Simulation summary

Calculations on Nb2WMo2 [C2/m, #12] with GGA-PBEsol yield a density of states N(E) averaged over approximately EF ± 0.2 eV of 0.526 states/eV per atom.

With GGA-PBEsol, we obtain for the (010) surface plane of TaNb2N3 [Cm, #8] (t_film = 8.8 Å) a density of states N(E) averaged over approximately EF ± 0.2 eV of 0.524 states/eV per atom.

Calculations on the (010) surface of ZrTiSi2 [P21/m] (7.4 Å film) with DFT-LDA yield a density of states N(E) averaged over approximately EF ± 0.2 eV of 0.597 states/eV per atom.

With GGA-PBE, we obtain for PtPdGe2 [Pmn21] a density of states N(E) averaged over approximately EF ± 0.2 eV of 0.280 states/eV per atom.

With DFT-LDA, we obtain for VMoN2 [P-3m1, #164] a density of states N(E) averaged over approximately EF ± 0.2 eV of 0.477 states/eV per atom and a mean Fermi velocity ⟨vF⟩ of 4.921 10⁵ m/s.

Calculations on ThPd2Si2 [I4/mmm, #139] with GGA-PBEsol yield a density of states N(E) averaged over approximately EF ± 0.2 eV of 0.449 states/eV per atom.

Calculations on a two-dimensional crystal of TlGaSeTe [P63mc, #186] (2-layer) with DFT-LDA yield a density of states N(E) averaged over approximately EF ± 0.2 eV of 0.115 states/eV per atom.

With GGA-PBE, we obtain for the (100) surface plane of WAs2 [C2/m, #12] (t_film = 8.0 Å) a density of states N(E) averaged over approximately EF ± 0.2 eV of 0.690 states/eV per atom.

With PW91, we obtain for a (110) film of RuNi (about 9 Å thick ({100} on the underlying cubic axes)) a density of states N(E) averaged over approximately EF ± 0.2 eV of 1.645 states/eV per atom.

With DFT-LDA, we obtain for Pd3Ni [C2/c] a density of states N(E) averaged over approximately EF ± 0.2 eV of 1.765 states/eV per atom, a degree of spin polarisation around EF of -51.66 % and a maximum local spin moment of 0.867 μ_B.

Calculations on a (110)-oriented slab of GaBi (t ≈ 11 Å, outermost Bi atoms replaced with As) with r²SCAN (remark: doubtful) yield a density of states N(E) averaged over approximately EF ± 0.2 eV of 0.042 states/eV per atom.

Calculations on MnCuCdAl [P4mm, #99] with GGA-PBEsol yield a density of states N(E) averaged over approximately EF ± 0.2 eV of 0.415 states/eV per atom, a mean Fermi velocity ⟨vF⟩ of 4.709 10⁵ m/s, a degree of spin polarisation around EF of -7.04 % and a maximum local spin moment of 2.662 μ_B.

With revPBE, we obtain for the (001) surface of Au [Fm-3m] (22.4 Å film) a density of states N(E) averaged over approximately EF ± 0.2 eV of 0.269 states/eV per atom.

Calculations on a two-dimensional crystal of TiMoS4 [Cm, #8] (2-layer) with GGA-PBEsol yield a density of states N(E) averaged over approximately EF ± 0.2 eV of 0.547 states/eV per atom.

With GGA-PBE, we obtain for a (10-10)-oriented slab of TiMoN2 (t ≈ 7 Å, outermost N atoms replaced with C) a density of states N(E) averaged over approximately EF ± 0.2 eV of 0.482 states/eV per atom.

With GGA-PBE, we obtain for CuSe [P4/nmm] a density of states N(E) averaged over approximately EF ± 0.2 eV of 0.671 states/eV per atom and a mean Fermi velocity ⟨vF⟩ of 4.772 10⁵ m/s.

With GGA-PBE, we obtain for the (10-10) surface plane of HfZr2CN2 [P-3m1, #164] (t_film = 11.2 Å) a density of states N(E) averaged over approximately EF ± 0.2 eV of 0.316 states/eV per atom.

Calculations on the (001) surface of ZrGe2 [Cmcm] (7.5 Å film) with GGA-PBE (remark: doubtful) yield a density of states N(E) averaged over approximately EF ± 0.2 eV of 0.392 states/eV per atom.

With GGA-PBEsol, we obtain for the (11-20) surface plane of LaNi2Si [R-3m, #166] (t_film = 4.0 Å) a density of states N(E) averaged over approximately EF ± 0.2 eV of 0.957 states/eV per atom.

Calculations on CsC8 [P6/mmm, #191] with PW91 yield a density of states N(E) averaged over approximately EF ± 0.2 eV of 0.221 states/eV per atom.

Calculations on a (001)-oriented slab of Cu2Sb (ca. 12 Å thick) with r²SCAN yield a density of states N(E) averaged over approximately EF ± 0.2 eV of 0.368 states/eV per atom.

Calculations on the (110) surface plane of Ti2AgZn [P4/mmm, #123] (t_film = 8.0 Å) with DFT-LDA yield a density of states N(E) averaged over approximately EF ± 0.2 eV of 1.456 states/eV per atom, a degree of spin polarisation around EF of 2.58 % and a maximum local spin moment of 0.560 μ_B.

With GGA-PBEsol, we obtain for the (11-20) surface plane of WC-type TaC [P-6m2, #187] (t_film = 10.6 Å) a density of states N(E) averaged over approximately EF ± 0.2 eV of 0.611 states/eV per atom.

Calculations on the (11-20) surface plane of EuGaAl2As [P3m1, #156] (t_film = 4.2 Å) with GGA-PBEsol (remark: doubtful) yield a density of states N(E) averaged over approximately EF ± 0.2 eV of 0.498 states/eV per atom and a degree of spin polarisation around EF of 78.16 %.

Calculations on a (111)-oriented slab of NiTi2 (t ≈ 10 Å, outermost Ti atoms replaced with W) with GGA-PBE yield a density of states N(E) averaged over approximately EF ± 0.2 eV of 1.267 states/eV per atom.

Calculations on the (010) surface plane of TiWAsP [Imm2, #44] (t_film = 5.0 Å) with GGA-PBEsol yield a density of states N(E) averaged over approximately EF ± 0.2 eV of 0.654 states/eV per atom.

Calculations on the (001) surface of beta-MoB [Cmcm] (6.1 Å film) with GGA-PBEsol yield a density of states N(E) averaged over approximately EF ± 0.2 eV of 0.666 states/eV per atom.

Calculations on Ni2GeSi [P21, #4] with GGA-PBEsol yield a density of states N(E) averaged over approximately EF ± 0.2 eV of 0.366 states/eV per atom.

In the lab, Mn2Sb (P4/nmm) shows an ordered moment of 2.13 μB (single crystal, for Mn, single-crystal neutron diffraction extrapolated to 0 K). With DFT-LDA, we obtain for Mn2Sb [P4/nmm] (remark: not the ground state) a density of states N(E) averaged over approximately EF ± 0.2 eV of 0.990 states/eV per atom, a degree of spin polarisation around EF of -9.49 % and a maximum local spin moment of 3.004 μ_B.

With r²SCAN, we obtain for TiSnSe [P3m1, #156] a density of states N(E) averaged over approximately EF ± 0.2 eV of 0.640 states/eV per atom and a mean Fermi velocity ⟨vF⟩ of 4.155 10⁵ m/s.

Calculations on the (10-10) surface plane of Ti3CN2 [P-3m1, #164] (t_film = 5.2 Å) with GGA-PBE yield a density of states N(E) averaged over approximately EF ± 0.2 eV of 0.506 states/eV per atom.

With GGA-PBE, we obtain for the (110) surface plane of CsCl-type RhAl (t_film = 10.6 Å) a density of states N(E) averaged over approximately EF ± 0.2 eV of 0.361 states/eV per atom.